## Ba<sub>2</sub>NdSbO<sub>6</sub> (R-3)
PBEsol results
cell volume per atom: 15.5 Å^3/atom
measured: Ba2NdSbO6 (Fm-3m): volume 15.59 Å³/atom (diffraction)

## PtSSe (P-3m1), P-3m1-type order, 25% pairs of dissimilar atoms
rev-vdW-DF2 results
density of electronic states g(E) within roughly 0.4 eV on either side of the Fermi level: 0.192 states/eV per atom

## Co<sub>3</sub>HgC (Pm-3m)
MACE-MPA-0 (machine-learned potential) results
compression modulus: 183 GPa

## orthorhombic Nb₂TiMoO₈ (Pmmm)
PBE results
magnetic moment: 0.11 μB per atom

## Zr<sub>2</sub>Ge<sub>2</sub>PCl (P4mm)
PBE results
lattice parameter a: 3.691 Å
c: 8.095 Å
density: 5.934 g/cm^3
average nearest-neighbor distance: 2.702 Å

## ilmenite-type MnNiO3 (R-3)
r²SCAN+rVV10 results
magnetic moment: 0.20 μB per atom
measured: saturation moment per atom 0.14 μB (ilmenite, approximate, per formula unit)

## MgZrO3 (P4mm)
r2SCAN results
electron effective mass m*: 0.46 m_0

## boron arsenide (P6<sub>3</sub>/mmc)
GFN1-xTB (tight binding) results
cell volume per atom: 17.1 Å^3/atom
measured: BAs (F-43m): volume 13.63 Å³/atom (diffraction)

## KCaCO<sub>3</sub>F (P-6m2), -2.4% (0001) biaxial strain
PBEsol results
lowest ω<sub>opt</sub>(Γ) (< 0 if imaginary): 128.0 cm-1
mean electronic dielectric constant ε<sub>∞</sub>: 2.494
long-wavelength index of refraction (isotropic average): 1.579
optical birefringence (extraordinary minus ordinary): -0.133

## CdIn4As4S (R3m), +0.5% biaxial strain in the (10-10) plane
LDA results
cell volume per atom: 27.2 Å^3/atom

## CdCuO<sub>2</sub> (R3m), uniaxial strain ε = +1% along [0001]
PBE results
density of electronic states g(E) within roughly 0.2 eV on either side of the Fermi level: 0.805 states/eV per atom
mean magnitude of the group velocity on the Fermi surface: 1.847 10⁵ m/s
spin polarisation near the Fermi level: -27.80 %
maximum local spin moment: 0.241 Bohr magnetons
energy relative to the unstrained structure: 0.281 meV/atom

## Ba<sub>2</sub>LaRu<sub>3</sub>O<sub>9</sub> (P-3m1)
PET-OMat-S (machine-learned potential) results
remark: without LO-TO splitting
highest-frequency Γ mode without LO–TO splitting: 621 cm-1

## ordered Hf<sub>0.5</sub>Ti<sub>0.5</sub>Mo (P2/m), under an applied pressure of 1.5 GPa
r2SCAN results
density of electronic states g(E) within roughly 0.2 eV on either side of the Fermi level: 1.031 states/eV per atom

## GaIn<sub>2</sub>BP<sub>4</sub> (Pm)
PET-OMat-S (machine-learned potential) results
E<sub>form</sub>: -0.07 eV/atom

## BaEuHf2O6 (P4/mmm)
PBEsol results
maximum local spin moment: 6.660 Bohr magnetons

## 2H-silicon carbide (P6<sub>3</sub>mc), uniaxial strain ε = -1.5% along [11-20]
PBE+D3 results
cell volume per atom: 10.3 Å^3/atom
measured: unstrained SiC (P63mc): volume 10.34 Å³/atom (diffraction)